CNiSi in F-43m, No. 216 | MACE-MPA-0 (machine-learned potential) | volume 10.4 Å³ per atom
Cl3In2K in Immm, No. 71 | DFT (PBE) | volume 33.3 Å³ per atom
Cd4SSe3 in Cm, No. 8, +2% uniaxial strain along [010] | Stillinger-Weber (force field) | volume 27.2 Å³ per atom
BeHgS2 in R3m, No. 160 | revPBE+D3(BJ) | volume 18.8 Å³ per atom
NbSn2Te8V in P2/m, No. 10 | PBE+D3(BJ) | volume 27.9 Å³ per atom
ZrTiN2 in P-6m2, started as P3m1 | PET-OMAD-S (machine-learned potential) | volume 10.5 Å³ per atom
monoclinic Cl6K2Sn | DFT (PBEsol) | volume 28.0 Å³ per atom [experiment: Cl6K2Sn (P4/mnc): volume = 27.61 Å³/atom (diffraction)]
NbO6Sr2Ti in P4/mmm, No. 123, -0.8% uniaxial strain along [001] | DFT (PBEsol) | volume 12.4 Å³ per atom
α-GeTe, -1.2% uniaxial strain along [0001] | DFT (PBE) | volume 28.7 Å³ per atom [experiment: unstrained GeTe (Fm-3m): volume = 27.27 Å³/atom (diffraction)]
IMg2P in P3m1, No. 156 | PET-MAD-S 1.6 (machine-learned potential) | volume 25.2 Å³ per atom
HfZrTa2O8 in Pmmm | MACE-MPA-0 (machine-learned potential) | volume 12.5 Å³ per atom
HfS3 in P21/m, No. 11, +3% biaxial strain in the (001) plane | r²SCAN+rVV10 | volume 21.2 Å³ per atom
Co3Fe in Cmmm, No. 65, +1.2% biaxial strain in the (001) plane | MEAM (force field) | volume 11.5 Å³ per atom
AgInTe2 in P3m1, No. 156 | RPBE | volume 37.1 Å³ per atom [experiment: AgInTe2 (I-42d): volume = 33.02 Å³/atom (diffraction)]
GeO8Sn3 in Cmmm, No. 65, -3% uniaxial strain along [001] | revPBE | volume 11.9 Å³ per atom
AsSc in Fm-3m, No. 225, at 16 GPa | DFT (PBEsol) | volume 17.3 Å³ per atom
Ga2Y in P6/mmm, No. 191, -3% uniaxial strain along [0001] | r2SCAN meta-GGA | volume 20.3 Å³ per atom [experiment: unstrained Ga2Y (P6/mmm): volume = 21.10 Å³/atom (diffraction)]
CdGa4O8Zn in F-43m, No. 216 | DFT (PBEsol) | volume 11.0 Å³ per atom
Ga2SeTe in R3m, No. 160 | PBE+D3(BJ) | volume 27.3 Å³ per atom
GeO8Zr3 in P4/mmm, No. 123 | rigid-ion Morse (force field) | volume 10.6 Å³ per atom [experiment: GeO8Zr3 (I-42m): volume = 10.91 Å³/atom (diffraction)]
C2GeSi9 in Cm, No. 8, +1.5% biaxial strain in the (010) plane | DFT (PBEsol) | volume 16.7 Å³ per atom
tetragonal Ni3Ta | DFT (PBEsol) | volume 11.9 Å³ per atom [experiment: volume = 12.26 Å³/atom (diffraction)]
CN4Si2 in P21/m, No. 11 | DFT (PBEsol) | volume 9.0 Å³ per atom
As2S6TiTl2 in P-3, No. 147 | DFT (PBE) | volume 25.5 Å³ per atom
CoIr2Si6 in P-3m1, No. 164 | PET-MAD-S 1.6 (machine-learned potential) | volume 14.5 Å³ per atom
MoO9W2 in Cmmm, No. 65, +1.5% uniaxial strain along [001] | DFT (PBEsol) | volume 15.2 Å³ per atom
AsGa4P3 in Amm2, No. 38 | CHGNet 0.3.0+D3(BJ) (machine-learned potential) | volume 20.7 Å³ per atom
HfO6Sr2Zr in P4/mmm, No. 123 | SevenNet-0 (machine-learned potential) | volume 14.5 Å³ per atom
Mg4STe3 in P-4m2 | r2SCAN meta-GGA | volume 30.5 Å³ per atom
Hf2O8SiSn in I-4m2, No. 119, -1% biaxial strain in the (001) plane | DFT (PBEsol) | volume 11.8 Å³ per atom
PdSi4Ti2W in Pm, No. 6 | MACE-MPA-0 (machine-learned potential) (remark: doubtful: it relaxed to a cell whose proportions differ from the given one's by over 8%) | volume 14.5 Å³ per atom
polydymite (Ni3S4) | DFT-LDA | volume 14.0 Å³ per atom [experiment: volume = 16.05 Å³/atom (diffraction)]